DFT results

Compound, Space group, Case, experiment, Theory, Cell volume per atom [Å3/atom]
In2Ga2Se3Te, Fmm2, -, -, DFT-PBEsol, 25.6
anti-CdCl2-type cesium monoxide, -, at a pressure of 1 GPa, Cs2O (R-3m) at ambient pressure: volume = 33.10 Å³/atom (diffraction), PET-OMat-S (machine-learned potential), 33.3